DFT results

LiBeIrCu (F-43m) was studied in SevenNet-l3i5 (machine-learned potential), where its volume equals 11.0 Å³/atom. Within EAM (force field), TiWAl4 (Amm2) is found to have a volume of 17.0 Å³/atom. Zr2Nb3C2N3 (Cm) was studied in DFT-PBEsol, where its volume equals 11.3 Å³/atom. Within PET-OMAD-S (machine-learned potential), C54 titanium disilicide (Fddd) is found to have a volume of 13.8 Å³/atom. In experiments on it, the volume is 14.14 Å³/atom (diffraction). aluminum trichloride (AlCl3) (C2/m) was studied in DFT (LDA), where its volume equals 20.7 Å³/atom. Experiment gives it a volume of 22.09 Å³/atom (diffraction). elemental sulfur (S) (P3121) was studied in DFT (LDA) (remark: doubtful: it relaxed to a cell whose proportions differ from the given one's by over 8%), where its volume equals 20.7 Å³/atom. In experiments on S (Fddd), the volume is 25.52 Å³/atom (diffraction). Within PET-OMat-S (machine-learned potential), Li3InCo2O6 (C2/m) is found to have a volume of 9.2 Å³/atom. Within PBE+D3(BJ), ordered In0.5GaAl0.5S3 (Cm) is found to have a volume of 20.4 Å³/atom. cubic caesium iodide was studied in MACE-MPA-0 (machine-learned potential), where its volume equals 51.2 Å³/atom. Experimentally, it has a volume of 47.62 Å³/atom (diffraction). SiC7 (P-43m) was studied in WC, where its volume equals 7.0 Å³/atom. LiNbO3-type lithium metatantalate was studied in DFT-PBE, where its volume equals 10.9 Å³/atom. As measured, LiTaO3 (R3c) has a volume of 10.56 Å³/atom (diffraction). GeO2 (P63/mmc) was studied in DFT-PBEsol, where its volume equals 20.8 Å³/atom. In the lab, GeO2 (P42/mnm) shows a volume of 9.26 Å³/atom (diffraction). Within DFT-PBEsol, PdPt5ZnAl (I212121) is found to have a volume of 14.5 Å³/atom. Within SevenNet-l3i5 (machine-learned potential), Sr2Li2AlSn (P63mc) is found to have a volume of 28.3 Å³/atom. Within MACE-MPA-0 (machine-learned potential), LuYO3 (Cm) is found to have a volume of 13.6 Å³/atom. Within SevenNet-l3i5 (machine-learned potential), LaZnPt4 (Cmmm) is found to have a volume of 18.8 Å³/atom. PdAuIn4Sb4 (C222) was studied in MACE-MPA-0 (machine-learned potential), where its volume equals 25.9 Å³/atom. Within MACE-MPA-0 (machine-learned potential), ordered Mg0.75Zn0.25O (I4/mmm) is found to have a volume of 9.8 Å³/atom. ordered BaSi1.5Ge0.5 (Imm2) was studied in PET-OMAD-S (machine-learned potential), where its volume equals 25.3 Å³/atom. Within DFT-PBE, HgZnO2 (P3m1) is found to have a volume of 14.9 Å³/atom. Within DFT (r2SCAN), PbSn4Se5 (I4/mmm) is found to have a volume of 27.7 Å³/atom. Within DFT (r2SCAN), CaC2-I (I4/mmm) is found to have a volume of 16.0 Å³/atom. Experimentally, CaC2 (P-1) has a volume of 16.32 Å³/atom (diffraction). Within PET-OMat-S (machine-learned potential), Co2Ni2PtCuAl6 (Pmm2) is found to have a volume of 12.6 Å³/atom. Ca3AsSb (Pm-3m) was studied in DFT-PBE, where its volume equals 33.1 Å³/atom.